Simulation summary

Task: estimate the r2SCAN+D3(BJ) result for a free-standing 2D crystal of HfSSe [C2/m] (3 monolayers).
Answer: average nearest-neighbour interatomic distance 2.577 Å, thickness between the outermost atoms 15.44 Å and average layer spacing d_avg 6.115 Å

Q: What does PET-MAD-S 1.6 (machine-learned potential) give for the (110) face of half-Heusler YPtSb (film thickness 9.2 Å)?
A: The surface energy is 1.19 J m-2.

Task: estimate the HSE03 result for ordered Sn0.5Ge0.5 [P3m1].
Answer: calculated HOMO-LUMO gap 0.000 eV

Task: estimate the GGA-PBEsol result for the (110) face of ZB GaAs (film thickness 10.0 Å).
Answer: average nearest-neighbour interatomic distance 2.450 Å, extent of the slab's atomic coordinates along the surface normal 8.521 Å and minimum nearest-neighbour distance 2.432 Å

Task: estimate the GGA-PBE result for ruthenium on the cobalt site (RuCo) in B2 CoAl (with 12.5% ruthenium).
Answer: lattice parameter a 2.876 Å, avg. dopant–NN distance (8 neighbors) 2.508 Å and ΔV/V (per-atom volumes) 2.553 %

Task: estimate the GGA-PBEsol result for tellurium on the antimony site (TeSb) (next to 1 Al and 3 Ga) in ordered Ga0.5Al0.5P0.5Sb0.5 [R3m] (substitution level 1/8).
Answer: density of states within about 0.4 eV of the Fermi energy 0.127 states/eV per atom

Task: estimate the GGA-PBEsol result for TiRhCoAl [P4mm].
Answer: θ_D from elastic constants 446.4 K

Task: estimate the GGA-PBE result for CdMgO2 [P3m1].
Answer: lattice parameter a 3.439 Å and lattice constant c 5.679 Å

Task: estimate the CHGNet 0.3.0 (machine-learned potential) result for the (10-10) surface of L11 PtCu [R-3m] (5.4 Å film).
Answer: surface energy 1.20 J m-2

Task: estimate the PBE0@PBE result for the (010) surface of Si2GeN4 [P21/m] (4.4 Å film).
Answer: calculated minimum direct band gap 2.774 eV

Task: estimate the AM05 result for the (11-20) face of alpha-alane (AlH3) (film thickness 6.7 Å) (remark: doubtful: it includes the strain energy of another functional's geometry).
Answer: surface energy 0.58 J m-2

In experiments on GeTe (R3m), the electron affinity is 4.2 eV (2e+20 carriers per cm³, from Al-Al2O3-GeTe junction, tunnelling).
Task: estimate the r²SCAN result for the (11-20) surface of α-GeTe [R3m] (4.2 Å film).
Answer: electron affinity 4.09 eV

Q: What does r²SCAN give for the (010) face of ZrMo2N3 [Cmc21] (film thickness 15.0 Å)?
A: The density of states within about 0.2 eV of the Fermi energy is 0.429 states/eV per atom.

Task: estimate the LDA result for sulfur on the bromine site (SBr) in Rb3Cl2Br [P-6m2] (substitution level 1/4).
Answer: net magnetic moment of the simulation cell (spin only) 1 Bohr magnetons and maximum spin magnetic moment on a single atom 0.909 Bohr magnetons

Task: estimate the GGA-PBEsol result for TiNbRu4Al2 [R-3m].
Answer: E_f -0.70 eV atom⁻¹

Q: What does GGA-PBEsol give for a neutral Ba-on-Sr antisite in BaSrPt2As2 [P-3m1] (24-atom cell) (remark: doubtful)?
A: The density of states within about 0.4 eV of the Fermi energy is 0.527 states/eV per atom.

Q: What does r²SCAN give for Ba2CaPbTi4O12 [I4mm] (remark: doubtful)?
A: The harmonic average of the effective mass of holes over crystal directions is 1.621 m0.

Q: What does GGA-PBE give for the (001) face of NiH [Fm-3m] (film thickness 7.3 Å) (remark: doubtful: it includes the strain energy of another functional's geometry)?
A: The surface energy is 1.33 J m-2.

Task: estimate the GGA-PBE result for the (110) surface of YInN2 [P4/mmm] (9.5 Å film) (remark: doubtful: it includes the strain energy of another functional's geometry).
Answer: surface energy 0.73 J m-2

As measured, CaRbF3 (Pm-3m) has a volume of 17.56 Å³/atom (diffraction).
Q: What does PBE+D3 give for cubic CaRbF3?
A: The cell volume per atom is 18.3 Å³/atom.

Q: What does GGA-PBEsol give for the (11-20) face of Ce2NAs [R-3m] (film thickness 7.5 Å)?
A: The calculated band gap E_g is 0.00 eV.

Task: estimate the GGA-PBEsol result for zinc on the aluminum site (ZnAl) (site 1 of 2) in ordered Sc0.25Ga0.25Al0.5N [P3m1] (substitution level 1/8).
Answer: lattice parameter a 3.235 Å, lattice constant c 10.30 Å, avg. dopant–NN distance (4 neighbors) 2.025 Å and ΔV/V (per-atom volumes) 0.607 %

Task: estimate the LDA result for ordered Ge0.5Si0.5O2 [C2221] (remark: doubtful: it includes the strain energy of another functional's geometry).
Answer: E_f -2.51 eV atom⁻¹

Q: What does GGA-PBE give for iodine on the selenium site (ISe) in ordered Cd0.5Hg0.5Se0.25Te0.75 [P3m1] (substitution level 1/4) (remark: doubtful)?
A: The net magnetic moment of the simulation cell (spin only) is 0.413 Bohr magnetons and the maximum spin magnetic moment on a single atom is 0.072 Bohr magnetons.